At the optB88-vdW level, Cr5Ge3 [I4/mcm] shows an E_form of 0.06 eV/atom. At the vdW-DF3-opt2 level, W₂BiSmO₉ [Pnma] shows an E_form of -2.48 eV/atom. At the an optimally tuned hybrid with spin-orbit coupling level, Cu₂CsI₃ [Cmcm] (lattice parameters and atomic positions from r2SCAN+rVV10) shows a calculated band gap Eg of 4.47 eV. At the PBE level, rock-salt RbBr [Fm3̄m] shows an E_form of -1.77 eV/atom. In the lab, RbBr (Fm-3m) shows a formation enthalpy of -2.08 eV/atom (single crystal, 298 K). At the RPBE level, InYBa₂Se₅ [Cmc2₁] shows a lattice parameter along the a axis of 4.350 Å, a cell length b of 19.559 Å and a cell parameter along the c axis of 13.708 Å. Experimentally, it has a = 4.252, b = 18.74, c = 13.271 Å (153 K, diffraction, on the paper's own axes). At the revPBE+D3 level, EuAuSb [P63/mmc] shows a lattice parameter along the a axis of 4.698 Å and a cell parameter along the c axis of 7.795 Å. When EuAuSb (P63/mmc) is measured, a = 4.669, c = 8.486 Å (diffraction). According to B3LYP, Ti₂SrBaO₆ [Fm3̄m] (geometry: r2SCAN) has a calculated lowest direct bandgap of 3.59 eV. Experiment gives Ti2SrBaO6 (alloy, Pm-3m) a smallest direct gap of 3.96 eV (film, optical transmittance). According to evGW0, Zn2MoO4(TeO3) [P21] (on the r2SCAN structure) has a calculated band gap Eg of 6.15 eV. At the BLYP level, gamma'-MoC [P6₃/mmc] shows a volume of 10.9 Å3/atom. According to optB86b-vdW, tetragonal Nb₅Ge₃ has a volume of 16.6 Å3/atom. At the rVV10 level, perovskite NiKF₃ shows an E_form of -2.40 eV/atom. At the LAK level, Bi₄Pd₃Ce₃ [I4̄3d] shows an E_form of -0.66 eV/atom. At the r2SCAN+rVV10 level, aragonite CaCO₃ [Pnma] shows a binding energy per atom relative to free atoms of 6.18 eV/atom. When CaCO3 (R-3c) is measured, the cohesive energy is 2849.3 kJ/mol, or 5.9062 eV per atom (298 K, standard enthalpy of atomisation). According to HSEsol, half-Heusler CoTiSb has a magnetic moment per atom of 0.00 μB per atom. According to r2SCAN0, Cu₂SrO₂ [I4₁/amd] has a calculated lowest direct bandgap of 4.13 eV. In experiments on Cu2SrO2 (I41/amd), the band gap is 3.2 eV (p-type). According to PBE0, triphylite (FeLiPO₄) has a volume of 10.4 Å3/atom. As measured, it has a volume of 10.39 Å³/atom (293 K, diffraction). According to SCAN, TbMnO3 [Pnma] (remark: in its own antiferromagnetic order; 4f moments left out) has a magnetic moment per atom of 0.00 μB per atom. At the optB88-vdW level, ZnSO4·7H2O [P212121] shows a lattice parameter along the a axis of 6.696 Å, a cell length b of 11.849 Å and a cell parameter along the c axis of 11.983 Å. According to r2SCANh, PtSe₂ [P3̄m1] has a lattice parameter along the a axis of 3.700 Å and a cell parameter along the c axis of 5.917 Å. Experiment gives it a = 3.728, c = 5.081 Å (1T). According to PBE, EuRu4Sb12 [Im-3] has a volume of 24.4 Å3/atom. According to PET-OMATPES (a learned potential that was trained on r2SCAN), at its own relaxed structure and not DFT's, spinel Cr₂FeO₄ has a volume of 10.5 Å3/atom. Measurements on it find a volume of 10.50 Å³/atom (diffraction). According to BLYP, Tl2Hg3S4 [C2/c] (remark: it relaxed far from the starting structure) has a volume of 38.2 Å3/atom. When it is measured, the volume is 25.07 Å³/atom (293 K, diffraction). According to LDA, BiPdGd [F4̄3m] has a Gd spin moment of 6.93 μ_B. At the r2SCAN+U+rVV10 level, rhombohedral CrBr₃ (remark: the highest polar mode's) shows a frequency of the q = 0 transverse optical mode of 306 cm-1. At the SCAN level, spinel Cr₂HgS₄ shows a calculated band gap Eg of 0.32 eV. In the lab, it shows an optical gap of 1.4 eV (spinel, 298 K). At the RPBE level, Rh shows a G (polycrystalline average) of 144 GPa, a Young's modulus (isotropic average) of 359 GPa, an aggregate Poisson's ratio of 0.250, an elastic constant C11 of 385 GPa, an elastic constant C12 of 167 GPa and an elastic constant C13 of 167 GPa. Experiment gives it a shear modulus of 154.2 GPa (single crystal, Voigt average of elastic constants measured at room temperature), a Young's modulus of 380 GPa (fcc), a Poisson's ratio of 0.27, a C11 of 413 GPa (single crystal) and a C12 of 194 GPa (fcc, 300 K). According to B3LYP, low-BaSi₂O₅ has a calculated band gap Eg of 6.77 eV. According to RPBE, Ni₁₃Nd₃B₂ [P6/mmm] has a volume of 13.8 Å3/atom. Measurements on it find a volume of 13.14 Å³/atom (diffraction). At the OFR2 level, ZrSiS [P4/nmm] shows a volume of 16.9 Å3/atom. Experimentally, it has a volume of 16.95 Å³/atom (diffraction). At the B3LYP level, stannite SnCdCu₂Se₄ [I4̄2m] shows a calculated band gap Eg of 0.79 eV. Experimentally, it has a band gap of 0.98 eV. According to LAK, Cr₂CoO₄ spinel has a calculated band gap Eg of 1.87 eV. In the lab, it shows a band gap of 2.5 eV (single crystal, 10 K, optical conductivity onset from reflectivity). According to HISS, wolframite TaInO₄ [P2/c] (geometry: r2SCAN) has a calculated band gap Eg of 6.21 eV.